DFT results

| compound | symmetry | system | experimental value | functional | remark | result |
|---|---|---|---|---|---|---|
| orthorhombic antiperovskite OSiSr3 | - | (100) surface, slab thickness = 14.1 Å | OSiSr3 (Pnma): optical gap = 0.84 eV (from a Tauc plot for a direct gap, at room temperature, by diffuse reflectance, on a pressed powder) | HSE06 | - | theoretical lowest direct bandgap 0.423 eV |
| RuIrO4 | I41md | (110) surface, 8.9 Å film | - | optPBE-vdW | doubtful: it includes the strain energy of another functional's geometry | surface energy γ 2.00 J/m² |
| tetragonal AgCu3Pt6W2 | I4mm | - | - | r2SCAN | - | DOS near EF (about ±0.4 eV) 0.589 states/eV per atom; ΔH_mix relative to WPt3Cu2 (P4/mmm) and WPt3Ag2 (P4/mmm) 16.69 meV/atom |
| trigonal Mo4Nb2W3 | P-3m1 | - | - | r2SCAN+SOC | doubtful: it includes the strain energy of another functional's geometry | heat of formation -0.09 eV/atom |
| Pd2Au5Ag2 | C2/m | - | - | PET-OMAD-S (machine-learned potential) | - | bulk modulus B0 156 GPa |
| monoclinic Ba2CaSrTe4 | P2/m | - | - | PBEsol | - | me* 0.35 m₀ |
| tetragonal As2Np | P4/nmm | (100) surface, slab thickness = 7.8 Å | - | PET-OMat-S (machine-learned potential) | - | surface energy γ 1.15 J/m² |
| rhombohedral AuCuF6 | R-3 | (11-20) surface, slab thickness = 10.6 Å | - | LAK | - | valence band maximum below the vacuum level 8.89 eV |
| Pt4S4Se3Te | P3m1 | Ga substituting for Pt (next to 6 Se), 1 in 12 | - | GFN1-xTB (tight binding) | - | DOS near EF (about ±0.4 eV) 0.383 states/eV per atom |
| Ti2Cu3Si | P63/mmc | (10-10) surface, 8.4 Å film | - | HSEsol | - | total magnetic moment per atom 0.50 μB/atom |
| tetragonal FePPdPt4 | P4/mmm | neutral missing Pd atom, 28-atom host supercell | - | PBEsol+DMFT | not the ground state | maximum long-time d-shell magnetic moment in the paramagnetic phase 3.084 Bohr magnetons; largest instantaneous d-shell moment m_inst 3.184 Bohr magnetons |
| orthorhombic AlInS2 | Pnma | Pb incorporated on the In sublattice, 12.5% Pb-doped | - | TASK | - | theoretical largest gap near EF 1.357 eV; theoretical electronic gap between occupied and empty levels 0.000 eV |
| tetragonal CoGeZr | P4/nmm | (100) surface, slab thickness = 7.6 Å | - | MS0 | - | DOS near EF (about ±0.2 eV) 0.588 states/eV per atom |
| L21 AlCu2Hf | - | Au incorporated on the Cu sublattice, 1 in every 16 substituted | - | AM05 | - | DOS near EF (about ±0.4 eV) 0.298 states/eV per atom |
| tetragonal C4MoNb2Ti | I-4m2 | (100) surface, slab thickness = 4.4 Å | - | HSE06 | - | theoretical electronic band gap 0.00 eV |
| trigonal GaHSiSr | P3m1 | (11-20) surface, slab thickness = 8.3 Å | - | r2SCAN | - | surface energy γ 0.90 J/m² |
| cubic Cr2Ta | Fd-3m | Na incorporated on the Ta sublattice, 1 in every 8 substituted | - | PBEsol | - | DOS near EF (about ±0.4 eV) 0.808 states/eV per atom |
| trigonal Ca3LaZn8 | P3 | neutral missing Ca atom (next to 3 Ca, 1 La and 12 Zn), 36-atom host supercell | - | HSE06 | - | DOS near EF (about ±0.4 eV) 0.390 states/eV per atom |
| cubic Li2O | Fm-3m | (311) surface, slab thickness = 18.0 Å | - | r2SCAN | - | valence band maximum below the vacuum level 4.33 eV |
| cubic O4SiTi | F-43m | Nb incorporated on the Ti sublattice, 1 in every 4 substituted | - | PBEsol | - | net spin magnetisation per cell 0.999 Bohr magnetons; maximum site-projected spin moment 0.441 Bohr magnetons |
| B2 IrAl | Pm-3m | Mo substituting for Ir, 25% Mo | - | PBEsol | - | DOS near EF (about ±0.4 eV) 0.624 states/eV per atom |
| tetragonal Ga3MnNi2 | P4/mmm | (110) surface, slab thickness = 7.7 Å | - | r2SCAN | - | total magnetic moment per atom 0.53 μB/atom |
| tetragonal AgAlMg2Te4 | I-42m | S incorporated on the Te sublattice, 1 in every 20 substituted | - | HSE06 | - | theoretical largest gap near EF 2.651 eV; theoretical electronic gap between occupied and empty levels 2.651 eV |
| monoclinic MgO6V2 | C2/m | neutral Mg self-interstitial, 27-atom host supercell | - | DD-r2SCANH | doubtful | theoretical largest gap near EF 2.380 eV |